Calculated properties

compound, space group, functional, result, observed
K2BeF4, Fd-3m, r2SCAN, calculated density 2.67 g/cc; crystal binding energy relative to isolated atoms 4.45 eV per atom, -
Pa3TaSb5, "P63/mcm, hexagonal", r2SCAN+rVV10, V/N 24.7 Å^3/atom, -
SrPdSi3, "I4mm, tetragonal", r2SCAN, "N_Si,p(EF) 0.200 per eV per atom of any kind", -
CsRbCr2Cl6, P4/mmm, r2SCAN+rVV10, E_f -1.87 eV per atom, -
YCuBeSi2, "I-4m2, tetragonal", PBE, calculated density 4.75 g/cc; crystal binding energy relative to isolated atoms 4.60 eV per atom; DOS at the Fermi level 0.25 per eV per atom, -
AgRuF6, "R-3, rhombohedral", r2SCAN+rVV10, calculated Eg^dir 0.97 eV, -
CsCrF6, "R-3, rhombohedral", r2SCAN+U, F2 release energy 1.55 eV per molecule; mass of F2 liberated in step 1 per unit mass of starting material 6.4 %, -
BiFeO3, P213, PBE+U, V/N 13.7 Å^3/atom, "BiFeO3 (R3c): volume 12.46 Å³/atom (298 K, diffraction)"